Calculated properties

Measurements on unstrained NiO (Fm-3m) find a volume of 9.08 Å³/atom (diffraction). Within rigid-ion Morse (force field), NiO [R-3m] (-1.5% uniaxial strain along [11-20]) is found to have a volume per atom of 9.1 Å³/atom.
copper trifluoride [#167] (ε_biax = +1.2% in the (101̄0) plane) was studied in WC, where its volume per atom equals 11.1 Å³/atom.
Mg2Hg3Se3Te2 [R3m] (+3% biaxial strain in the (0001) plane) was studied in PET-OMAD-S+D3(BJ) (machine-learned potential), where its volume per atom equals 30.0 Å³/atom.
Experiment gives MgTe (P63mc) a volume of 33.00 Å³/atom (diffraction). magnesium telluride [#136] was studied in HSE06 hybrid DFT, where its volume per atom equals 35.2 Å³/atom.